With DFT (r2SCAN), we obtain for palladium silicide [P6₃/mmc, hexagonal] an atomic volume of 14.2 Å³ per atom. In the lab, Pd2Si (P-62m) shows a volume of 13.94 Å³/atom (diffraction).

Calculations on Co₂KSbAs [I4mm, tetragonal] (-2.25% uniaxial strain along [001], other dimensions held) with PBE+rVV10L yield a near-Fermi-level density of states (DOS, window half-width ≈ 0.2 eV) of 0.438 states/eV per atom.

Calculations on Ti4Al2CO [P-3m1] with MACE-MPA-0 (machine-learned potential) yield an atomic volume of 13.4 Å³ per atom.

Calculations on NbZrHf₂O₈ [Pmm2, orthorhombic] (+2.4% biaxial strain in the (010) plane) with DFT-LDA yield an atomic volume of 10.8 Å³ per atom.

With Tersoff (force field), we obtain for orthorhombic tridymite (silica) [C222₁, orthorhombic] (-2% biaxial strain in the (001) plane) an energy difference ΔE with respect to the unstrained lattice of 5.506 meV/atom and an avg. in-plane stress (+ = tension) of -2.792 GPa.

Calculations on GeSi2N4 [Pm] (+2.4% biaxial strain in the (001) plane) with GFN1-xTB (tight binding) yield a direction-averaged hole mass mh (harmonic mean) of 1.937 m_e, an energy difference ΔE with respect to the unstrained lattice of 11.30 meV/atom and an avg. in-plane stress (+ = tension) of 6.358 GPa.

Calculations on Y₄Sb₂Te₃ [P-43m, cubic] with PET-MAD-S 1.6 (machine-learned potential) (remark: without LO-TO splitting) yield a highest-frequency Γ mode without LO–TO splitting of 187 cm^-1.

With DFT (r2SCAN), we obtain for nickel monosilicide [P6₃/mmc, hexagonal] a DOS at the Fermi level of 0.419 states/eV per atom, an average Fermi velocity of 7.537 10⁵ m/s and a relative total energy (Pnma phase taken as zero) of 508.8 meV/atom.

With PBE+D3(BJ), we obtain for MoNbSe₄ [P2₁/m, monoclinic] an enthalpy of formation of -0.69 eV/atom.

With PBE+D3(BJ), we obtain for ReSnS₃Se [P3m1, trigonal] (-1.2% uniaxial strain along [0001]) an average lateral strain of 0.149 %.

With DFT (r2SCAN), we obtain for PtNiGeSi [Pmn2₁, orthorhombic] (on the lattice of IrPtGeSi) a near-Fermi-level density of states (DOS, window half-width ≈ 0.2 eV) of 0.330 states/eV per atom.

Calculations on Cu₃IrZr₄ [P4/mmm, tetragonal] with revPBE yield a near-Fermi-level density of states (DOS, window half-width ≈ 0.2 eV) of 1.038 states/eV per atom.

With DFT (PBE), we obtain for Ge₁₅C [Amm2, orthorhombic] a computed Eg of 0.00 eV.

Calculations on HfCo₃Cs₂F₁₂ [R-3m, rhombohedral] with PBE+U yield an atomic volume of 17.7 Å³ per atom.

With DFT (PBE), we obtain for CoCu5Sn6 [R-3] (-3% biaxial strain in the (0001) plane) an atomic volume of 18.2 Å³ per atom.

Calculations on β-GaSe [P63/mmc] (-0.8% biaxial strain in the (0001) plane) with vdW-DF-cx yield an energy difference ΔE with respect to the unstrained lattice of 0.959 meV/atom and an avg. in-plane stress (+ = tension) of -0.764 GPa.

With DFT (PBEsol), we obtain for AuTlAs₂ [P4/mmm, tetragonal] a ρ of 10.31 g cm⁻³, a mean nearest-neighbour distance of 2.774 Å, a unit-cell parameter a of 3.572 Å, a lattice parameter c of 6.959 Å and an average distance from the Au site to its 8 nearest neighbors of 2.808 Å.

Calculations on L10 AuAg [P4/mmm] (+0.5% biaxial strain in the (100) plane) with SevenNet-l3i5 (machine-learned potential) yield an energy difference ΔE with respect to the unstrained lattice of 0.280 meV/atom and an avg. in-plane stress (+ = tension) of 0.503 GPa.

Calculations on AuBaTeF [P4/nmm, tetragonal] with PBE0 yield a computed direct band gap of 2.183 eV.

With DFT (PBE), we obtain for ZrMoSiGe [Pmmm] (at 12 GPa) a near-Fermi-level density of states (DOS, window half-width ≈ 0.2 eV) of 0.535 states/eV per atom and an average Fermi velocity of 5.588 10⁵ m/s.

Calculations on ordered RuBr₁.₅I₁.₅ [Amm2, orthorhombic] (+1.6% biaxial strain in the (100) plane, other dimensions held) with PBE+D3(BJ) yield a near-Fermi-level density of states (DOS, window half-width ≈ 0.2 eV) of 0.782 states/eV per atom, an energy difference ΔE with respect to the unstrained lattice of 1.155 meV/atom and an avg. in-plane stress (+ = tension) of 0.498 GPa.

With DFT (PBEsol), we obtain for ordered YSc₁.₅In₀.₅N₃ [P3m1, trigonal] an atomic volume of 12.4 Å³ per atom.

With DFT (PBE), we obtain for lithium niobate [C2/m, monoclinic] (+1% biaxial strain in the (001) plane) (remark: doubtful) an electron effective mass m* of 3.06 m_e.

With WC, we obtain for ZnRhY₂ [P4/mmm, tetragonal] (remark: doubtful) a near-Fermi-level density of states (DOS, window half-width ≈ 0.2 eV) of 0.691 states/eV per atom and an average Fermi velocity of 4.200 10⁵ m/s.